DFT results

[hybrid DFT (HSE06)] Mg2PN3 [Cmc21], Se substituting for P, 1 in 6 (remark: doubtful): computed widest gap in the density of states around EF = 1.726 eV; vs experimental value: undoped Mg2PN3 (Cmc21): band gap = 5.3 eV (powder, N K-edge X-ray emission and absorption spectroscopy)
[hybrid DFT (HSE06)] tetragonal YSeF(100) surface [P4/nmm], film thickness 11.5 Å: computed min. direct gap = 2.412 eV
[hybrid DFT (HSE06)] MgPd14In [P4/mmm], neutral B interstitial, 32-atom cell: DOS near EF (about ±0.4 eV) = 0.687 states/eV per atom
[optPBE-vdW] trigonal BaInTeO6 [P312], neutral native Ba interstitial, 27-atom host supercell, chemical potentials taken from the elemental phases: formation enthalpy = -6.79 eV
[DFT-LDA] Ga4SeS3 [Cm]: harmonic average of the effective mass of holes over crystal directions = 0.318 m₀, Hill shear modulus = 23.07 GPa, Hill-averaged Young's modulus = 57.16 GPa, highest zone-center phonon frequency of the computed cell = 362.4 cm-1, excess enthalpy over a mechanical mixture of R3m GaSe and R3m GaS = 5.969 meV per atom, Poisson's ratio (Voigt–Reuss–Hill average) = 0.239
[r2SCAN+SOC] triclinic Ti2Mo8Ge3Si3 [P1], neutral missing Ge atom (next to 2 Ge and 8 Mo), supercell of 32 atoms: DOS near EF (about ±0.4 eV) = 0.534 states/eV per atom
[DFT (PBEsol)] tetragonal BaFeP(100) surface [P4/nmm], film thickness 9.5 Å: DOS near EF (about ±0.2 eV) = 1.074 states/eV per atom
[hybrid DFT (HSE06)] monoclinic AlInV2O8 [C2/m] (remark: doubtful): CBM effective mass = 4.36 m₀
[DFT (PBEsol)] AgZn2AlSe4 [I-42m], (100) surface, 8.6 Å film: γ_surf = 0.66 J/m2
[SevenNet-l3i5 (machine-learned potential)] Li2In2SiS6 [Cc], neutral Li-on-Si antisite, 44-atom cell, from the pure elements: formation enthalpy = 2.00 eV
[PET-OMat-S (machine-learned potential)] Ca2Au3InAl4 [P-4m2], neutral In-on-Au antisite (5-fold site), 30-atom cell, from the pure elements: formation enthalpy = 1.46 eV
[r2SCAN+D3(BJ)] Ga3Al4PAs6 [Cm], Ge substituting for Ga (next to 2 As and 2 P), 1 in 6: computed widest gap in the density of states around EF = 1.017 eV, computed HOMO-LUMO gap = 0.000 eV